Simulation summary

When vanadyl molybdate in P4/n is calculated with PBE+D3 (remark: D3 may have made this false; in its own antiferromagnetic order), the magnetization M is 0.0 μB/atom.
We ran B3LYP on scheelite-type SrMoO4 in I41/a (remark: without LO-TO splitting) and found that its highest-frequency Γ mode without LO–TO splitting is 910 1/cm. In experiments on it, the highest zone-centre phonon is 888 cm⁻¹ (spontaneous Raman).